Experiment gives unstrained BiVO4 (I41/amd) a volume of 14.63 Å³/atom (diffraction).
Task: estimate the PBE result for tetragonal zircon BVO (I4₁/amd) ((001)-plane biaxial strain: -2.4%).
Answer: volume 14 Å³ per atom